Measurements on Pt2Si (I4/mmm) find a volume of 15.49 Å³/atom (diffraction). PET-MAD (a learned potential that was trained on r²SCAN), at its own relaxed structure and not DFT's predicts that Pt2Si (I4/mmm) has an atomic volume of 15.4 A^3/atom.
In the lab, Ti3O5(OH)2 (layered trititanate, C2/m) shows a band gap of 3.65 eV (nanostructure, UV-vis diffuse reflectance). DFT-r2SCAN predicts that Ti3O5(OH)2 (C2/m) has a calculated energy gap of 3.55 eV.